Calculated properties

Task: estimate the DFT-r2SCAN result for Cr2Co in No. 139.
Answer: volume 10.9 Å³/atom

Task: estimate the DFT-HSE06 result for Li2WPd9 in P4/mmm.
Answer: volume 14.6 Å³/atom

Task: estimate the WC result for lead dioxide in No. 62.
Answer: volume 13.8 Å³/atom
As measured, PbO2 (P42/mnm) has a volume of 13.87 Å³/atom (diffraction).

Q: What does DFT-r2SCAN give for BaTiNiAs2 in No. 119?
A: The volume is 21.8 Å³/atom.

Task: estimate the HSE12s result for Hf3Zn2In in No. 123.
Answer: volume 19.4 Å³/atom

Q: What does optB88-vdW give for Cs5CuSb2 in No. 166?
A: The volume is 42.7 Å³/atom.

Task: estimate the DFT-HSE06 result for BeZn2Te2Se in Cm.
Answer: volume 24.8 Å³/atom

Task: estimate the DFT-r2SCAN result for Hf2N2O in No. 139.
Answer: volume 17.1 Å³/atom

Task: estimate the DFT-HSE06 result for Ta4VMo in I4/mmm.
Answer: volume 16.8 Å³/atom

Task: estimate the PET-OMAD-S (machine-learned potential) result for Al2PAs in Pmn21.
Answer: volume 21.6 Å³/atom

Task: estimate the DFT (LDA) result for Tl2MnBrCl5 in I4mm.
Answer: volume 23.0 Å³/atom

Task: estimate the SevenNet-0 (machine-learned potential) result for Sc5RhPd4 in No. 123.
Answer: volume 18.0 Å³/atom